Simulation summary

Compound & Space group & Case & expt. & Method & Remark & Theoretical VBM–CBM gap [eV] \\
\hline
Sr2HgSn & P4/mmm & P4/mmm order with 33% unlike pairs & - & LDA & - & 0.00 \\
8H-ZnS & P6$_{3}$mc & initialized in the P63mc phase & band gap = 3.83 eV (8H) & LDA & - & 1.86 \\
Eu$_{3}$SnZnTe$_{5}$ & R3m & +3% biaxial (0001) strain at constant perpendicular cell length & - & r2SCAN & - & 0.00 \\
AuNiO2 & C2/c & - & - & AM05 & - & 0.00 \\
YBiC3N6 & Cm & - & - & PBEsol & - & 1.94 \\
In$_{6}$PAs$_{5}$ & R3 & - & - & SCAN & doubtful: the gap is so narrow that the bands may be crossed or inverted & 0.10 \\
Al$_{2}$NbB$_{4}$ & Immm & - & - & WC & - & 0.00 \\
UCuP$_{2}$ & I4/mmm & - & - & HSE12s & - & 0.00 \\
delafossite PdCoO2 & R-3m & - & band gap = 0 eV (a metal, no gap) & HSE06 & - & 0.00 \\
Sr$_{2}$Ca$_{2}$AsBiO & I4mm & +3% equibiaxial strain in (110) & - & PBEsol & - & 0.91 \\
rocksalt CdO & - & +1% equibiaxial strain in (001) & unstrained CdO (Fm-3m): optical gap = 2.5 eV (direct) & v2-sregTM & - & 0.00 \\
Ta8Ni3Pt & I4122 & - & - & HSE06 & - & 0.00 \\